According to r²SCAN, AuScBa₂O₆ (space group No. 225) has a density ρ of 7.411 g/cm^3, a mean distance to the closest neighbouring atom of 2.192 Å, an a of 8.188 Å and an average distance from the Sc site to its 6 nearest neighbors of 2.089 Å. At the HSE level, Cd₃HgS₃Se (space group No. 160) shows a density ρ of 5.596 g/cm^3, a mean distance to the closest neighbouring atom of 2.562 Å, an a of 4.214 Å, a lattice parameter c of 41.27 Å and an average distance from the Cd site to its 4 nearest neighbors of 2.576 Å. At the r²SCAN level, TiNbZr₂Si₄ (space group No. 6) shows a density ρ of 5.529 g/cm^3, a mean distance to the closest neighbouring atom of 2.543 Å, an a of 5.179 Å, a b of 3.730 Å, a lattice parameter c of 6.773 Å and a cell angle beta (conventional cell) of 91.34 degrees. At the r²SCAN level, Al₂In₂P₃As (space group No. 115) shows a density ρ of 3.972 g/cm^3, a mean distance to the closest neighbouring atom of 2.461 Å, an a of 4.050 Å, a lattice parameter c of 11.50 Å and an average distance from the Al site to its 4 nearest neighbors of 2.404 Å. According to r²SCAN, Al₂PSb (space group No. 160) has a density ρ of 3.465 g/cm^3, a mean distance to the closest neighbouring atom of 2.468 Å, an a of 4.116 Å, a lattice parameter c of 40.52 Å and an average distance from the Al site to its 4 nearest neighbors of 2.528 Å. According to HSE, OsNaCsO₄ (space group No. 82) has a density ρ of 4.054 g/cm^3, a mean distance to the closest neighbouring atom of 2.052 Å, an a of 6.437 Å, a lattice parameter c of 8.110 Å and an average distance from the Cs site to its 8 nearest neighbors of 3.242 Å. At the r²SCAN level, AuK₅I₃Br (space group No. 8) shows a density ρ of 3.422 g/cm^3, a mean distance to the closest neighbouring atom of 3.403 Å, an a of 16.24 Å, a b of 4.893 Å, a lattice parameter c of 11.97 Å and a cell angle beta (conventional cell) of 119.5 degrees. At the r²SCAN level, Cd₂Ba₃Sb₄ (space group No. 12) shows a density ρ of 5.840 g/cm^3, a mean distance to the closest neighbouring atom of 3.113 Å, an a of 18.09 Å, a b of 4.902 Å, a lattice parameter c of 7.789 Å and a cell angle beta (conventional cell) of 112.2 degrees. Experimentally, it has a = 17.835, b = 4.867, c = 7.684 Å (120 K, X-ray diffraction, on the paper's own axes).